Computed values

Q: What does MACE-MPA-0 (machine-learned potential) give for In2NBr in R3m (at 1 GPa)?
A: The mean atomic volume is 24.5 Å³/atom.

Task: estimate the r²SCAN result for monoclinic Sn2SeTe3 in Pm.
Answer: mean atomic volume 32.4 Å³/atom

Task: estimate the GGA-PBEsol result for tetragonal GeZr4O10 in I4/mmm.
Answer: mean atomic volume 10.6 Å³/atom

Task: estimate the revPBE result for Pb3HgMgTe5 in R3m (at 6 GPa).
Answer: mean atomic volume 29.8 Å³/atom

Q: What does GGA-PBEsol give for monoclinic HfZr5N6 in P2/m?
A: The mean atomic volume is 11.7 Å³/atom.

Task: estimate the rev-vdW-DF2 result for hexagonal AlBN2 in P-62m (external pressure of 4 GPa).
Answer: mean atomic volume 10.2 Å³/atom

Task: estimate the PET-MAD-S 1.6+D3(BJ) (machine-learned potential) result for orthorhombic PAsO4 in Pnma.
Answer: mean atomic volume 12.4 Å³/atom
In the lab, it shows a volume of 12.71 Å³/atom (diffraction).

Q: What does LDA give for CuPt-ordered Ga2PAs in R3m?
A: The mean atomic volume is 20.9 Å³/atom.

Q: What does GGA-PBE give for Fe4PtNi3 in Cmmm (+2% uniaxial strain along [010])?
A: The mean atomic volume is 12.1 Å³/atom.

Q: What does r²SCAN give for 4H-SiC (+2.4% isotropic strain within the (0001) plane)?
A: The mean atomic volume is 10.9 Å³/atom.
In experiments on unstrained SiC (R3m), the volume is 10.33 Å³/atom (diffraction).

Task: estimate the PET-OMAD-S (machine-learned potential) result for trigonal TaNbWC3 in P3m1.
Answer: mean atomic volume 10.7 Å³/atom

Q: What does Stillinger-Weber (force field) give for rhombohedral Zn2STe in R3m (+1.6% isotropic strain within the (0001) plane)?
A: The mean atomic volume is 24.7 Å³/atom.

Q: What does GGA-PBE give for rhombohedral BeCdSeTe in R3m?
A: The mean atomic volume is 21.4 Å³/atom.

Task: estimate the PET-OMat-S (machine-learned potential) result for orthorhombic TaNbCN in Pmm2.
Answer: mean atomic volume 11.3 Å³/atom

Q: What does PBE+D3(BJ) give for trigonal AuAsPF in P3m1?
A: The mean atomic volume is 20.7 Å³/atom.

Task: estimate the PET-MAD-S 1.6+D3(BJ) (machine-learned potential) result for monoclinic Bi4AsTe4Cl in C2/m (-1% isotropic strain within the (100) plane).
Answer: mean atomic volume 32.3 Å³/atom

Q: What does SevenNet-l3i5+D3(BJ) (machine-learned potential) give for tetragonal KNaFeF4 in I4mm (uniaxially strained by +2% along [001])?
A: The mean atomic volume is 15.3 Å³/atom.

Task: estimate the PBE+D3(BJ) result for TiPt3SSe7 in Pm.
Answer: mean atomic volume 20.2 Å³/atom

Q: What does MACE-MPA-0 (machine-learned potential) give for tetragonal Sr2RuPbO6 in I4/m?
A: The mean atomic volume is 14.5 Å³/atom.

Task: estimate the MACE-MPA-0 (machine-learned potential) result for rhombohedral Al6C3P2 in R-3m.
Answer: mean atomic volume 14.4 Å³/atom

Task: estimate the PET-OMat-S (machine-learned potential) result for famatinite-type Cu3AsSe4 (uniaxially strained by +1.5% along [001]).
Answer: mean atomic volume 22.2 Å³/atom

Task: estimate the WC result for paratellurite (TeO2) (uniaxially strained by -3.6% along [110]).
Answer: mean atomic volume 13.9 Å³/atom
Experiment gives unstrained TeO2 (P41212) a volume of 14.66 Å³/atom (diffraction).

Q: What does GGA-PBEsol give for monoclinic Zn6WTeN8 in Pm (uniaxially strained by +2.4% along [001])?
A: The mean atomic volume is 12.4 Å³/atom.

Task: estimate the GGA-PBEsol result for tetragonal ZrTiO4 in P-4m2 (external pressure of 6 GPa).
Answer: mean atomic volume 10.1 Å³/atom

Q: What does GGA-PBE give for Nb2WMoO8 in C2/m?
A: The mean atomic volume is 11.6 Å³/atom.

Q: What does GGA-PBEsol give for monoclinic PdNi2 in C2/c?
A: The mean atomic volume is 11.9 Å³/atom.

Task: estimate the GGA-PBEsol result for CsMgF3 in Pm-3m.
Answer: mean atomic volume 14.6 Å³/atom

Task: estimate the bond-order (force field) result for trigonal Cd3SeTe2 in P3m1 (uniaxially strained by +1% along [1-100]).
Answer: mean atomic volume 31.9 Å³/atom

Task: estimate the rigid-ion Morse (force field) result for BaSrTi2O6 in P4/mmm (+1.6% uniaxial strain along [001]).
Answer: mean atomic volume 12.5 Å³/atom

Q: What does rigid-ion Morse (force field) give for monoclinic BaCa3O4 in C2/m (-1.5% isotropic strain within the (010) plane)?
A: The mean atomic volume is 14.9 Å³/atom.

Task: estimate the GGA-PBE result for hexagonal Cd2Sn in P63/mmc (external pressure of 6 GPa).
Answer: mean atomic volume 22.6 Å³/atom

Task: estimate the r²SCAN result for orthorhombic Ti3Cu2Ag in Pmmn.
Answer: mean atomic volume 15.1 Å³/atom